Q: What does r2SCAN give for WCr2 (space group Fd-3m)?
A: The lattice constant a is 6.754 Å, the density is 12.41 g/cm³, the mean distance to the nearest neighbour is 2.525 Å and the mean distance from W to its 16 nearest neighbours is 2.831 Å.

Experimentally, ZnSiAs2 (I-42d) has a = 5.61, c = 10.88 Å (chalcopyrite, 298 K) and a density of 4.7 g/cm³ (chalcopyrite).
Q: What does HSE06 give for chalcopyrite ZnSiAs2 (space group I-42d)?
A: The lattice constant a is 5.624 Å, the lattice constant c is 10.92 Å, the density is 4.679 g/cm³, the mean distance to the nearest neighbour is 2.387 Å and the mean distance from As to its 4 nearest neighbours is 2.413 Å.

Measurements on ZnSnP2 (I-42d) find a = 5.65, c = 11.3 Å (chalcopyrite, 298 K) and a density of 4.527 g/cm³ (chalcopyrite, X-ray).
Task: estimate the HSE06 result for chalcopyrite zinc tin diphosphide (space group I-42d).
Answer: lattice constant a 5.666 Å, lattice constant c 11.34 Å, density 4.490 g/cm³, mean distance to the nearest neighbour 2.427 Å and mean distance from P to its 4 nearest neighbours 2.455 Å

Q: What does HSE06 give for CaPb2Te3 (space group Immm)?
A: The lattice constant a is 4.581 Å, the lattice constant b is 6.473 Å, the lattice constant c is 13.78 Å, the density is 6.807 g/cm³, the mean distance to the nearest neighbour is 3.223 Å and the mean distance from Te to its 6 nearest neighbours is 3.241 Å.

Task: estimate the r2SCAN result for ScAgCuIn (space group F-43m).
Answer: lattice constant a 6.566 Å, density 7.770 g/cm³, mean distance to the nearest neighbour 2.843 Å and mean distance from In to its 8 nearest neighbours 2.843 Å

Q: What does HSE06+D3 give for a nanosheet of Sb2S2Te (bilayer, 0° twist, S atop S)?
A: The lattice constant a is 3.992 Å, the mean distance to the nearest neighbour is 2.754 Å, the height between the outermost atoms is 17.43 Å and the spacing of the two layers' centres is 10.56 Å.

Experiment gives Ni3Sn (Pm-3m) a = 3.735 Å (diffraction).
Q: What does r2SCAN give for L12 Ni3Sn (space group Pm-3m)?
A: The lattice constant a is 3.692 Å, the density is 9.731 g/cm³, the mean distance to the nearest neighbour is 2.610 Å and the mean distance from Sn to its 12 nearest neighbours is 2.610 Å.

Q: What does HSE06+D3 give for a nanosheet of ZrSeHI?
A: The lattice constant a is 3.671 Å and the height between the outermost atoms is 3.799 Å.

Q: What does r2SCAN+D3(BJ) give for a sheet of Ni2SnTe2 (two layers, turned 180°, Te over Te)?
A: The lattice constant a is 3.818 Å, the mean distance to the nearest neighbour is 2.541 Å, the height between the outermost atoms is 14.09 Å and the spacing of the two layers' centres is 8.866 Å.

Q: What does r2SCAN give for KRuO3 (space group Pm-3m)?
A: The lattice constant a is 3.874 Å, the density is 5.376 g/cm³, the mean distance to the nearest neighbour is 2.097 Å and the mean distance from Ru to its 6 nearest neighbours is 1.937 Å.

Task: estimate the r2SCAN result for TaW3 (space group Immm).
Answer: lattice constant a 3.200 Å, lattice constant b 4.519 Å, lattice constant c 9.065 Å, density 18.56 g/cm³, mean distance to the nearest neighbour 2.754 Å and mean distance from W to its 8 nearest neighbours 2.767 Å

Q: What does HSE06+D3 give for a nanosheet of silicon monophosphide (parallel bilayer, P-on-Si stacking)?
A: The lattice constant a is 3.499 Å, the mean distance to the nearest neighbour is 2.253 Å, the height between the outermost atoms is 12.18 Å and the spacing of the two layers' centres is 7.821 Å.

Q: What does HSE06 give for CsLuTe2 (space group R-3m)?
A: The lattice constant a is 4.478 Å, the lattice constant c is 26.60 Å, the density is 6.071 g/cm³, the mean distance to the nearest neighbour is 3.252 Å and the mean distance from Lu to its 6 nearest neighbours is 3.071 Å.

Task: estimate the rVV10 result for a sheet of ErHCl (two layers, parallel, Cl over H).
Answer: lattice constant a 3.804 Å, height between the outermost atoms 15.25 Å and spacing of the two layers' centres 9.066 Å

Q: What does r2SCAN give for Ti2Cr (space group I4/mmm)?
A: The lattice constant a is 3.073 Å, the lattice constant c is 9.608 Å, the density is 5.409 g/cm³, the mean distance to the nearest neighbour is 2.587 Å and the mean distance from Cr to its 8 nearest neighbours is 2.587 Å.

Q: What does r2SCAN give for HfPdNiAl (space group F-43m)?
A: The lattice constant a is 6.222 Å, the density is 10.22 g/cm³, the mean distance to the nearest neighbour is 2.694 Å and the mean distance from Hf to its 8 nearest neighbours is 2.694 Å.

Experiment gives AgAlO2 (P63/mmc) a = 2.896, c = 12.219 Å (structure determination).
Task: estimate the HSE06 result for AgAlO2 (space group P63/mmc).
Answer: lattice constant a 2.889 Å, lattice constant c 12.22 Å, density 6.276 g/cm³, mean distance to the nearest neighbour 1.966 Å and mean distance from Al to its 6 nearest neighbours 1.921 Å

Task: estimate the HSE06 result for CaMgNbN3 (space group C2).
Answer: lattice constant a 9.992 Å, lattice constant b 6.451 Å, lattice constant c 5.832 Å, density 3.971 g/cm³, mean distance to the nearest neighbour 2.051 Å and β of the conventional cell 117.5 °

Task: estimate the r2SCAN result for tin antimonide (space group Pmma) (1/1 superlattice) (remark: doubtful: the k-mesh, or the interpolation on it, may be too coarse).
Answer: lattice constant a 6.008 Å, lattice constant b 5.908 Å and lattice constant c 3.203 Å

When CrCoGe (P63/mmc) is measured, a = 4.092, c = 5.145 Å (300 K, diffraction).
Task: estimate the PBEsol result for CrCoGe (space group P63/mmc).
Answer: lattice constant a 4.046 Å, lattice constant c 4.999 Å, density 8.601 g/cm³, mean distance to the nearest neighbour 2.391 Å and mean distance from Ge to its 11 nearest neighbours 2.537 Å

Task: estimate the r2SCAN+D3(BJ) result for a nanosheet of ordered AgBr0.5I0.5.
Answer: lattice constant a 4.379 Å, mean distance to the nearest neighbour 2.777 Å and height between the outermost atoms 4.068 Å

Task: estimate the r2SCAN+D3(BJ) result for ZrMoSe4 (space group Cm).
Answer: lattice constant a 12.91 Å, lattice constant b 3.473 Å, lattice constant c 6.090 Å, density 6.213 g/cm³, mean distance to the nearest neighbour 2.575 Å and β of the conventional cell 100.0 °

Task: estimate the r2SCAN+rVV10 result for a nanosheet of cobalt monoselenide (two monolayers stacked with a 180° twist, selenium above cobalt).
Answer: lattice constant a 3.688 Å, mean distance to the nearest neighbour 2.263 Å, height between the outermost atoms 9.195 Å and spacing of the two layers' centres 6.145 Å

Experimentally, TaV2 (Fd-3m) has a = 7.16 Å (MgCu2 type, neutron diffraction).
Q: What does PBEsol give for C15 TaV2?
A: The lattice constant a is 7.051 Å, the density is 10.72 g/cm³, the mean distance to the nearest neighbour is 2.636 Å and the mean distance from Ta to its 16 nearest neighbours is 2.956 Å.

In experiments on BaAg2Ge2 (I4/mmm), a = 4.58, c = 10.69 Å (ThCr2Si2 type).
Task: estimate the r2SCAN result for BaAg2Ge2 (space group I4/mmm).
Answer: lattice constant a 4.627 Å, lattice constant c 10.72 Å, density 7.209 g/cm³, mean distance to the nearest neighbour 2.792 Å and mean distance from Ba to its 16 nearest neighbours 3.523 Å

Q: What does PBEsol give for MoAu3 (space group I4/mmm)?
A: The lattice constant a is 4.184 Å, the lattice constant c is 7.551 Å, the density is 17.25 g/cm³, the mean distance to the nearest neighbour is 2.818 Å and the mean distance from Au to its 12 nearest neighbours is 2.865 Å.

Task: estimate the r2SCAN result for HfTaW2Si2 (space group Fmm2).
Answer: lattice constant a 5.057 Å, lattice constant b 8.725 Å, lattice constant c 8.492 Å, density 13.88 g/cm³, mean distance to the nearest neighbour 2.581 Å and mean distance from Ta to its 15 nearest neighbours 2.990 Å

Task: estimate the PBEsol result for Fe3CoAl4 (space group P4/mmm).
Answer: lattice constant a 2.838 Å, lattice constant c 11.37 Å, density 6.065 g/cm³, mean distance to the nearest neighbour 2.458 Å and mean distance from Al to its 8 nearest neighbours 2.459 Å

In experiments on AgGaO2 (R-3m), a = 2.989, c = 18.534 Å (3-layer polytype, powder).
Q: What does HSE06 give for alpha-silver gallate?
A: The lattice constant a is 2.997 Å, the lattice constant c is 18.56 Å, the density is 7.230 g/cm³, the mean distance to the nearest neighbour is 2.022 Å and the mean distance from Ga to its 6 nearest neighbours is 1.997 Å.

Task: estimate the HSE06 result for Cd2HgSe2Te (space group Imm2).
Answer: lattice constant a 4.456 Å, lattice constant b 4.463 Å, lattice constant c 18.77 Å, density 6.324 g/cm³, mean distance to the nearest neighbour 2.701 Å and mean distance from Hg to its 4 nearest neighbours 2.753 Å

Q: What does r2SCAN give for HgRu2P (space group Cmcm)?
A: The lattice constant a is 3.091 Å, the lattice constant b is 13.44 Å, the lattice constant c is 6.018 Å, the density is 11.53 g/cm³, the mean distance to the nearest neighbour is 2.440 Å and the mean distance from Hg to its 13 nearest neighbours is 3.037 Å.

Task: estimate the HSE06+D3 result for a nanosheet of GaAlSeS (two monolayers stacked with a 180° twist, selenium above selenium).
Answer: lattice constant a 3.666 Å, mean distance to the nearest neighbour 2.385 Å, height between the outermost atoms 12.76 Å and spacing of the two layers' centres 8.074 Å